First-principles data

According to PBE, tetragonal NbInO₄ (#115) has a calculated energy band gap of 1.9 eV.
At the HSE06@PBE level, trigonal ordered W₀.₅Mo₀.₅Te₂ (#164) ([0001] axis strained uniaxially by -1%) shows a calculated energy band gap of 1.1 eV.
According to PBEsol+U, TiVO4 (I-4m2) (+2% biaxial strain in the (110) plane) has a magnetization M of 0.2 μB per atom.
According to PW91, hexagonal WSi2 (P6222) (+2.4% biaxial strain in the (0001) plane, other dimensions held) has a strain energy of 22.02 meV atom⁻¹ and a mean in-plane stress σ∥ (positive = tensile) of 10.05 GPa.
At the PBE level, rhombohedral ZnCdSeTe (#160) (under biaxial strain of -1.6% in the (0001) plane) shows a volume per atom of 29 A^3/atom.
According to revPBE, monoclinic Al₃GaB₂As₆ (#8) has a calculated smallest direct gap of 0.430 eV.
At the HSE06 level, open-framework Si (Si24) shows a calculated smallest direct gap of 1.163 eV. Experiment gives Si (Cmcm) a smallest direct gap of 1.39 eV (powder, optical absorption edge).
At the r2SCAN level, an ultrathin sheet of GeSb₂Te₄ (lattice fixed to that of SnSb₂Te₄) shows an electron affinity χ of 4.3 eV.